DFT results

Br₆MnNa₂Sn (space group R3) by HSE06 (remark: without LO-TO splitting) → highest optical phonon frequency at Γ 162 cm-1
BaCuFeO₅Y (space group P4mm), uniaxial [001] strain of +2%, laterally clamped by r2SCAN (remark: not the ground state; without LO-TO splitting) → highest optical phonon frequency at Γ 626 cm-1 [lab value: unstrained BaCuFeO5Y (alloy, P4/mmm): highest zone-centre phonon 675 cm⁻¹ (300 K, Raman)]
NiRh₅ (space group P4/mmm) by r2SCAN (remark: without LO-TO splitting) → highest optical phonon frequency at Γ 256 cm-1
OSiTi₂ (space group R3m) by MACE-MPA-0 (machine-learned potential) (remark: doubtful: it relaxed to a cell whose proportions differ from the given one's by over 8%; without LO-TO splitting) → highest optical phonon frequency at Γ 347 cm-1
GeHf (space group Fm3̄m) by PBEsol (remark: without LO-TO splitting) → highest optical phonon frequency at Γ 228 cm-1
wurtzite BeO by PBEsol (remark: without LO-TO splitting) → highest optical phonon frequency at Γ 871 cm-1 [lab value: highest zone-centre phonon 1097 cm⁻¹ (bromellite, Raman)]
Bi₂OS₂ (space group P4/nmm), (110) biaxial strain, ε = -3% by r2SCAN+D3(BJ) (remark: without LO-TO splitting) → highest optical phonon frequency at Γ 499 cm-1
Pd₃Si₃Ti₂Zr (space group P3m1) by HSE06 (remark: without LO-TO splitting) → highest optical phonon frequency at Γ 326 cm-1